Task: estimate the DFT (r2SCAN) result for Ca₃SiO₅ (P4̄3m, #215) (keeping the Ca₃GeO₅ lattice).
Answer: static k value 13.3

Q: What does DFT (r2SCAN) give for Be2Zn3S4Se (I-4m2) (+3.6% shear strain between [100] and [001])?
A: The static k value is 8.2.

Q: What does DFT (r2SCAN) give for Sc3In3GaN7 (R3m) (-1% biaxial strain in the (0001) plane)?
A: The static k value is 43.0.

Task: estimate the DFT (r2SCAN) result for Mg₂HgZnTe₄ (Pmm2, #25).
Answer: static k value 11.0

Task: estimate the DFT (PBEsol) result for GaNbO₄ (I4̄m2, #119).
Answer: static k value 27.9

Task: estimate the DFT (r2SCAN) result for Sc₂S₃ (R3̄, #148) (at 1 GPa).
Answer: static k value 18.3

Task: estimate the DFT (r2SCAN) result for LiLu₂NbO₆ (R3, #146) (keeping the LiSc₂NbO₆ lattice).
Answer: static k value 15.2

Task: estimate the DFT (r2SCAN) result for CsRbLiInH₆ (P3m1, #156) (+0.8% equibiaxial strain in (0001)).
Answer: static k value 10.1

Task: estimate the DFT (PBEsol) result for Li2GeO3 (Cc).
Answer: static k value 6.7
In experiments on Li2GeO3 (Cmc21), the static permittivity is 6.36 (powder, Hakki-Coleman microwave resonator).

Q: What does DFT (PBEsol) give for RbTaF₆ (Fm3̄m, #225) (+1% [001] uniaxial strain)?
A: The static k value is 3.7.

Q: What does DFT (r2SCAN) give for Na₂MgHgF₆ (R3, #146) (+0.5% [11̄00] uniaxial strain)?
A: The static k value is 6.4.

Task: estimate the DFT (r2SCAN) result for 8H-SiC (at 2 GPa).
Answer: static k value 9.9
Measurements on SiC (hexagonal (α), P63mc) at ambient pressure find a static permittivity of 10.

Q: What does DFT (r2SCAN) give for CsTlHgS₂ (P2/c, #13)?
A: The static k value is 9.3.

Task: estimate the DFT (PBEsol) result for Sr2V2O7 (C2/m).
Answer: static k value 8.9

Task: estimate the DFT (PBEsol) result for K2Se2P2TeS (P1).
Answer: static k value 9.5

Task: estimate the DFT (r2SCAN) result for Zn3Ga2Se6 (R3) (+2% uniaxial strain along [0001]).
Answer: static k value 9.8